orthorhombic Al2CrMnO4Cl4 in Fmm2, atomically thin sheet, number of layers: 2
functional: r2SCAN+rVV10
net magnetic moment μ: 0.6 μB/atom

FeB, (010) film, about 7 Å thick, with Co for the outermost Fe
functional: PBE
remark: doubtful
net magnetic moment μ: 0.4 μB/atom

fct PtCo
functional: rVV10
net magnetic moment μ: 1.1 μB/atom
lab value: net moment 1.2 μB/atom

cubic Fe4SiGeO8 in F-43m
functional: LDA
net magnetic moment μ: 1.1 μB/atom

RhCo in C2/m, (100) surface, 12.5 Å film
functional: PBEsol
net magnetic moment μ: 1.2 μB/atom

(110)-oriented L10 GaMn surface, t_film = 9.4 Å
functional: PW91
net magnetic moment μ: 1.2 μB/atom

V2Te3 in R-3
functional: LAK
net magnetic moment μ: 0.8 μB/atom

VNbO4 in I-4m2, (100) surface, 3.9 Å film
functional: PBEsol
net magnetic moment μ: 0.3 μB/atom

CaCo2As2 in I4/mmm, (101) surface, 11.0 Å film
functional: PBEsol
net magnetic moment μ: 0.1 μB/atom

(110)-oriented tetragonal chromium(III) tantalate surface in I41md, t_film = 4.7 Å
functional: PBE
net magnetic moment μ: 0.5 μB/atom

(10-10)-oriented rhombohedral cobalt monoaluminide surface in R-3m, t_film = 4.6 Å
functional: r2SCAN
net magnetic moment μ: 0.5 μB/atom

β-cobalt metal
functional: PW91
net magnetic moment μ: 1.6 μB/atom
lab value: saturation moment per atom 1.7 μB (fcc, approximate value)

L10 FePt in P4/mmm
functional: WC
net magnetic moment μ: 1.6 μB/atom
lab value: net moment 1.7 μB/atom

(110)-oriented D03 GaFe3 surface in Fm-3m, t_film = 4.0 Å
functional: PBEsol
net magnetic moment μ: 1.8 μB/atom

CoCaSi2O6 pyroxene
functional: PBEsol
net magnetic moment μ: 0.3 μB/atom

CrNbS4 in Cm, sheet, 1 layer
functional: PBE
net magnetic moment μ: 0.2 μB/atom